DFT results

At the HSE level, AlCuGaNi (space group F-43m) shows a lowest optical phonon at the zone centre (negative if imaginary) of 132.6 cm⁻¹.
According to DD-PBE0, C₄H₈N₁₀O₈ (space group P-1) has a theoretical smallest direct gap of 5.319 eV.
At the r²SCAN level, Ru (space group Fm-3m) shows a volume of 13.6 Å³ per atom. In the lab, Ru (P63/mmc) shows a volume of 13.55 Å³/atom (diffraction).
At the GGA-PBEsol level, cubic TiS2 (space group Fd-3m) shows a volume of 18.5 Å³ per atom. Measurements on TiS2 (C2/m) find a volume of 39.12 Å³/atom (diffraction).
At the PET-MAD-S 1.6 (machine-learned potential) level, Ge₃S₄Zn (space group R-3m) shows an elastic constant C11 of 67.73 GPa, an elastic constant C12 of 90.15 GPa, an elastic constant C13 of 48.48 GPa, an elastic constant C33 of 109.8 GPa and an elastic constant C44 of -8.79 GPa.
At the rev-vdW-DF2 level, Br₂Cl₄Hf₃ (space group P3m1) (under biaxial strain of -2.25% in the (0001) plane, other dimensions fixed) shows an electron effective mass of 0.49 electron masses.
According to SOGGA11, O₄Pb₃ (space group Pbam) (uniaxially strained by +1% along [100]) has an electron effective mass of 0.57 electron masses.
At the PET-OMat-S (machine-learned potential) level, Co₄FeMn (space group P6/mmm) shows a formation energy of 0.13 eV per atom.
At the r²SCAN level, Ga₃O₇P (space group R3m) shows a volume of 11.1 Å³ per atom. In the lab, it shows a volume of 11.06 Å³/atom (293 K, diffraction).
According to rev-vdW-DF2, γ-SeO2 (space group Pmc21) (-3% biaxial strain in the (001) plane) has a theoretical band gap of 3.54 eV.
At the r²SCAN level, ilmenite-type LiNbO₃ (remark: doubtful) shows an electron effective mass of 2.56 electron masses.
According to SevenNet-0 (machine-learned potential), Cd₂Pb₃Se₅ (space group R-3m) has a lowest optical phonon at the zone centre (negative if imaginary) of 21.61 cm⁻¹.
According to DFT-LDA, ordered In₀.₅Al₀.₅P (space group P3m1) has a formation energy of -0.40 eV per atom.
According to r²SCAN, Al₃La₂Pd₄Si (space group P-4m2) has a shear modulus (Hill average) of 20.36 GPa, a Young's modulus (Hill average) of 57.47 GPa, an elastic constant C11 of 159.2 GPa, an elastic constant C12 of 58.68 GPa, an elastic constant C13 of 103.0 GPa and an elastic constant C33 of 126.4 GPa.
At the HSE level, γ-O₂Te (space group P2₁2₁2₁) (uniaxially strained by -2% along [001]) shows a longest distance from O to its first shell of neighbours of 2.063 Å and a mean transverse strain of 0.515 %.
According to rev-vdW-DF2, SbAlBr6 (space group C2/m) (remark: doubtful) has a hole mass (harmonic mean over directions) of 1.622 m_e.
At the MS-B86bl level, InMnTi₂ (space group P4/mmm) (at 8 GPa) shows a density of states within about 0.2 eV of the Fermi level of 0.376 states/eV per atom and a mean Fermi velocity of 2.694 10⁵ m/s.
According to HSE, CuF₄Na₂ (space group P2₁/c) has a theoretical band gap of 4.87 eV.
At the HSE level, Al₄In₂P₅Sb (space group P3m1) shows a volume of 23.5 Å³ per atom.
At the r²SCAN level, AuNiPt₂Sc₄ (space group R-3m) shows a volume of 17.7 Å³ per atom.
At the HSE level, O₁₀P₂Pb₂U (space group C2/m) (remark: doubtful: it relaxed to a cell whose proportions differ from the given one's by over 8%) shows a formation energy of -2.39 eV per atom.
At the HSE12s level, Hf₂NZr (space group Cmmm) shows a density of states within about 0.2 eV of the Fermi level of 0.341 states/eV per atom, a mean Fermi velocity of 4.833 10⁵ m/s, a shear modulus (Hill average) of 84.26 GPa, a Young's modulus (Hill average) of 212.4 GPa, a Poisson's ratio (Hill average) of 0.260 and a longitudinal speed of sound in a polycrystal of 4.901 km/s.
At the evGW@r2SCAN level, monoclinic ZrO2 (space group P21/c) (+1.5% shear strain between [010] and [100]) shows a theoretical band gap of 5.87 eV. In experiments on unstrained ZrO2 (P21/c), the band gap is 5.5 eV.
At the GGA-PBEsol level, VWRu2Ni4Si10 (space group C2) shows a volume of 13.9 Å³ per atom.
At the HSE level, Rb₃SeTaTe₃ (space group Cm) (Cm ordering, 47% unlike pairs) shows a formation energy of -0.99 eV per atom.
At the SevenNet-0 (machine-learned potential) level, Na₂O₃S (space group P2₁/c) shows a volume of 13.6 Å³ per atom. Measurements on Na2O3S (P-3) find a volume of 13.10 Å³/atom (diffraction).
At the optB88-vdW level, Au₂Ca₃Sb₄Zn₂ (space group P-3m1) shows a density of states within about 0.4 eV of the Fermi level of 0.121 states/eV per atom.
According to v2-sregTM, ordered Hf₀.₅Zr₀.₅IrCoIn (space group P-4m2) has a magnetic moment of 0.25 μB per atom.
According to rev-vdW-DF2, MoTe₆W₂ (space group P-6m2) has a formation energy of -0.11 eV per atom.
According to PET-OMAD-S (machine-learned potential), rock-salt NaCl (space group Fm-3m) (+0.75% biaxial strain in the (110) plane) has a volume of 22.3 Å³ per atom. Experiment gives unstrained NaCl (Fm-3m) a volume of 22.43 Å³/atom (diffraction).
At the r²SCAN level, ZnSnO3 (space group I4/mcm) shows a formation energy of -1.42 eV per atom.
According to DFT-LDA, Hg2Ge2Sb3P (space group C2) (remark: doubtful: it includes the strain energy of another functional's geometry) has a formation energy of 0.10 eV per atom.